NaHfRuH6 [I-4] | r²SCAN | volume: 8.3 Å³/atom
Cs2RbAu3P2 [R-3m] | r2SCAN+rVV10 | calculated band gap: 1.55 eV
Ba$_4$Ti$_3$SnO$_{12}$ [R3m] | r2SCAN+rVV10 | net magnetic moment: 0.00 μB/atom
Sr2Pt2Cd [Immm] | r²SCAN | mean absorption of a small sphere in water from 700 to 1350 nm: 10.0 μm² per μm³ | mean absorption of a small sphere in water from 400 to 700 nm: 21.1 μm² per μm³
ZrTiO$_4$ [Pnc2] | r²SCAN (remark: without LO-TO splitting) | highest zone-center phonon frequency: 797 cm-1; vs expt.: ZrTiO4 (alloy, Pbcn): highest zone-centre phonon = 799 cm⁻¹ (Raman spectroscopy)
CsKAsP$_2$ [Fmmm] | an independent-particle absorption spectrum (r2SCAN+rVV10, shifted to HSE06's gap) | limiting solar efficiency of a film 50 nm thick: 14.0 % | birefringence at 589 nm: 2.031 | refractive index at 589 nm: 2.76 | calculated height of the onset of absorption above the band gap: 0.30 eV
RbAuTe [P6$_3$/mmc] | r2SCAN+rVV10 | net magnetic moment: 0.00 μB/atom
LuY$_2$BeB$_5$ [Amm2] | r²SCAN | net magnetic moment: 0.00 μB/atom
Yb2Pb [P63/mmc] | a learned potential, quasi-harmonic to first order, on a structure that the potential relaxed and DFT didn't | mean linear thermal expansion at 300 K by a learned potential: 22.9 10⁻⁶/K | mean Grüneisen parameter at 300 K by a learned potential: 1.88 | thermal pressure coefficient at 300 K by a learned potential: 2.61 MPa/K | thermal expansion along a at 300 K by a learned potential: 15.3 10⁻⁶/K | thermal expansion along b at 300 K by a learned potential: 15.3 10⁻⁶/K | thermal expansion along c at 300 K by a learned potential: 38.1 10⁻⁶/K
KCaIrH$_6$ [F$\bar{4}$3m] | HSE06 | calculated least direct gap: 4.61 eV
LiCaF$_3$ [Pm$\bar{3}$m] | r²SCAN (remark: without LO-TO splitting) | highest zone-center phonon frequency: 589 cm-1
CaMgIn$_4$ [P4/mmm] | r2SCAN, for the best-conducting or the mean polarisation | energy of the lowest plasmon for the best-conducting or the mean polarisation: 11.61 eV